Calculated properties

DFT-r2SCAN run on La3Y2 (R-3m) finished: volume = 35.5 Å³/atom
DFT-r2SCAN run on Ca2PtAu (Amm2) finished: volume = 23.9 Å³/atom
PET-OMat-S (machine-learned potential) run on monoclinic TaV2N (C2/m) finished: volume = 12.5 Å³/atom
MACE-MPA-0 (machine-learned potential) run on Zn2MnNbO6 (P1) finished: volume = 11.4 Å³/atom
DFT-r2SCAN run on orthorhombic HfSiC2 (Pmc21) finished: volume = 12.7 Å³/atom
r2SCAN+rVV10 run on Ta3NbNi16Al4 (P-43m) finished: volume = 12.0 Å³/atom
SOGGA run on orthorhombic Sr2MgSb2 (Cmc21) finished: volume = 32.8 Å³/atom
DFT-PBEsol run on La4H11F (Cm) finished: volume = 11.8 Å³/atom
DFT-HSE06 run on monoclinic BaAg2SnS2Se2 (C2) finished: volume = 27.3 Å³/atom
DFT-PBEsol run on monoclinic Sc2Al4As5Se (C2) finished: volume = 19.0 Å³/atom
DFT-r2SCAN run on Ti2PbN (R-3m) finished: volume = 15.3 Å³/atom
DFT-HSE06 run on Cu3Au-type HfIr3 finished: volume = 15.2 Å³/atom; vs lab value: volume = 15.23 Å³/atom (diffraction)
DFT-r2SCAN run on orthorhombic CsRb3Br4F4 (Amm2) finished: volume = 27.9 Å³/atom
LAK run on tetragonal BaCa2PSb (P4mm) finished: volume = 39.1 Å³/atom
DFT-PBEsol run on monoclinic Mg2CdSe3 (Cc) finished: volume = 26.8 Å³/atom
DFT-r2SCAN run on cubic Sr2NF (Fd-3m) finished: volume = 18.8 Å³/atom
vdW-DF2 run on monoclinic BaSrH2Br4 (Pm) finished: volume = 30.1 Å³/atom
mBEEF run on CsLiTeBr6 (P312) finished: volume = 39.6 Å³/atom
MEAM (force field) run on monoclinic Pt5Cu7 (C2/m) finished: volume = 13.3 Å³/atom
DFT-r2SCAN run on monoclinic Ca5N2SeS (Cm) finished: volume = 21.3 Å³/atom
DFT-PBEsol run on HgGa2Se2 (C2/m) finished: volume = 26.3 Å³/atom
PET-OMAD-S (machine-learned potential) run on tetragonal Li2O (P42/mnm) finished: volume = 9.3 Å³/atom; vs lab value: Li2O (Fm-3m): volume = 8.18 Å³/atom (diffraction)
BLYP run on orthorhombic CsLiCu2Br4 (I222) finished: volume = 34.4 Å³/atom
DFT (LDA) run on tetragonal ordered InAs0.5Sb0.5 (I-42d) finished: volume = 30.6 Å³/atom